DFT results

At the rVV10 level, CrIrSe in Cmcm shows a volume of 18.4 Å³ per atom.
At the PET-OMat-S (machine-learned potential) level, Ag2HgPbTe4 in I-42m shows a volume of 35.9 Å³ per atom.
According to r²SCAN, AuAlSe2 in P4_2/m (remark: doubtful: two programs disagree under PBEsol) has a volume of 29.2 Å³ per atom.
According to vdW-DF, HfMo2O8 in P-3m1 (remark: doubtful: it relaxed to a cell whose proportions differ from the given one's by over 8%) has a volume of 16.3 Å³ per atom.
According to r²SCAN+SOC, BaAg2AlS4 in I222 has a volume of 22.9 Å³ per atom.
According to GGA-PBEsol, Ga4Al3PAs6 in R3m (+1.5% uniaxial strain parallel to [0001]) has a volume of 22.6 Å³ per atom.
According to HSE06+D3(BJ), VN2S6 in R3 (+1.5% biaxial strain in the (0001) plane) has a volume of 16.8 Å³ per atom.
At the HSEsol level, ScPd2Ga in P63/mmc shows a volume of 16.6 Å³ per atom. When ScPd2Ga (Fm-3m) is measured, the volume is 15.97 Å³/atom (diffraction).